DFT results

Calculations on trigonal Cd$_2$BaP$_2$ (P$\bar{3}$m1, no. 164) with PBEsol (remark: without LO-TO splitting) yield a highest zone-center phonon of 257 cm⁻¹. When Cd2BaP2 (P-3m1) is measured, the highest zone-centre phonon is 262 cm⁻¹ (powder, Raman). With PBEsol, we obtain for trigonal CdPb$_2$Te$_3$ (P$\bar{3}$m1, no. 164) (remark: without LO-TO splitting) a highest zone-center phonon of 119 cm⁻¹. With PBEsol, we obtain for K2Te (Fm-3m) (remark: without LO-TO splitting) a highest zone-center phonon of 112 cm⁻¹. Calculations on C15 Ni$_2$Hf with PET-OMAD-S (machine-learned potential) (remark: without LO-TO splitting) yield a highest zone-center phonon of 349 cm⁻¹. Calculations on cassiterite (SnO$_2$) with PET-OMAD-S (machine-learned potential) (remark: without LO-TO splitting) yield a highest zone-center phonon of 724 cm⁻¹. In experiments on it, the highest zone-centre phonon is 773 cm⁻¹ (rutile (cassiterite), Raman). Calculations on α-Sn (Fd-3m) with PBEsol (remark: without LO-TO splitting) yield a highest zone-center phonon of 183 cm⁻¹. In experiments on Sn (diamond cubic (alpha-Sn), Fd-3m), the highest zone-centre phonon is 198 cm⁻¹ (film, 300 K, Raman spectroscopy). With SevenNet-0 (machine-learned potential), we obtain for TaMoN2 (Imm2) (remark: without LO-TO splitting) a highest zone-center phonon of 426 cm⁻¹. Calculations on rhombohedral RbO$_3$Cl (R3m, no. 160) with PBEsol (remark: without LO-TO splitting) yield a highest zone-center phonon of 898 cm⁻¹.